At the PET-OMAD-S (machine-learned potential) level, CsInI2 in P-3m1 shows a mean atomic volume of 46.7 Å³ per atom.
According to DFT-PBEsol, CdZnS2 in P3m1 has a mean atomic volume of 21.9 Å³ per atom.
At the DFT-PBE level, ZnCd3O4 in Pm-3m shows a mean atomic volume of 12.9 Å³ per atom.
According to DFT-PBE, La3Rh3SnSb2 in Amm2 has a mean atomic volume of 23.6 Å³ per atom.
At the DFT-PBEsol level, AlVC2 in P63mc shows a mean atomic volume of 11.5 Å³ per atom.
According to MACE-MPA-0 (machine-learned potential), HgInAlO4 in Cm has a mean atomic volume of 12.9 Å³ per atom.
According to SevenNet-l3i5 (machine-learned potential), ThMn2Ge2 in I4/mmm has a mean atomic volume of 17.6 Å³ per atom.
According to DFT-PBEsol, MnCoFe5Ni in P4/mmm has a mean atomic volume of 10.9 Å³ per atom.
According to MACE-MPA-0 (machine-learned potential), ThFe2CSi in Cmcm has a mean atomic volume of 14.1 Å³ per atom.
At the DFT-PBEsol level, Pd2PtCo3O6 in C2/m shows a mean atomic volume of 10.1 Å³ per atom.
According to DFT-PBE, La3YO6 in R-3 has a mean atomic volume of 17.7 Å³ per atom.
In the lab, ScN (Fm-3m) shows a volume of 11.39 Å³/atom (diffraction). At the DFT-PBEsol level, rock salt ScN shows a mean atomic volume of 11.2 Å³ per atom.
According to DFT-r2SCAN, BaSrHf2O6 in P4/mmm has a mean atomic volume of 14.1 Å³ per atom.
According to DFT-PBEsol, PbZnS2 in Cm has a mean atomic volume of 24.2 Å³ per atom.
In the lab, CuAlS2 (I-42d) shows a volume of 18.38 Å³/atom (diffraction). According to PET-MAD-S 1.6 (machine-learned potential), chalcopyrite CuAlS2 has a mean atomic volume of 18.4 Å³ per atom.
At the DFT-PBE level, In2GaP2As in Imm2 shows a mean atomic volume of 25.5 Å³ per atom.
At the EAM (force field) level, Ni2Cu5 in R-3m shows a mean atomic volume of 11.6 Å³ per atom.
At the DFT-PBEsol level, Co2NiSi6 in P-3m1 shows a mean atomic volume of 12.6 Å³ per atom.
According to rigid-ion Morse (force field), SnSi2O6 in C2 has a mean atomic volume of 14.8 Å³ per atom.
According to PET-MAD-S 1.6 (machine-learned potential), InAlSe3 in R32 has a mean atomic volume of 23.1 Å³ per atom.
At the SevenNet-l3i5 (machine-learned potential) level, GaAlAsSb in P3m1 shows a mean atomic volume of 27.1 Å³ per atom.
At the DFT-PBE level, CuAg3I4 in P-43m shows a mean atomic volume of 34.4 Å³ per atom.
At the DFT-PBE level, NiCu2 in Fm-3m shows a mean atomic volume of 13.8 Å³ per atom.
According to MACE-MPA-0 (machine-learned potential), La3In4I in I4/mcm has a mean atomic volume of 30.2 Å³ per atom.
According to MACE-MPA-0+D3(BJ) (machine-learned potential), SnHf2TiO8 in P3m1 has a mean atomic volume of 28.7 Å³ per atom.
According to PET-OMat-S (machine-learned potential), Ti4Al3Si4Ge in C2 has a mean atomic volume of 15.2 Å³ per atom.
At the SevenNet-l3i5 (machine-learned potential) level, LiCuO2 in C2/m shows a mean atomic volume of 9.8 Å³ per atom.
At the RPBE level, HfWO4 in Cmmm shows a mean atomic volume of 12.4 Å³ per atom.
At the PET-OMat-S (machine-learned potential) level, NaMnP in P4/nmm shows a mean atomic volume of 16.7 Å³ per atom.
At the DFT-r2SCAN level, SiSbAsO7 in P63 shows a mean atomic volume of 13.8 Å³ per atom.
At the MEAM (force field) level, CoCu3 in R-3m shows a mean atomic volume of 11.7 Å³ per atom.
At the Stillinger-Weber (force field) level, Zn5SSe2Te2 in R3m shows a mean atomic volume of 24.6 Å³ per atom.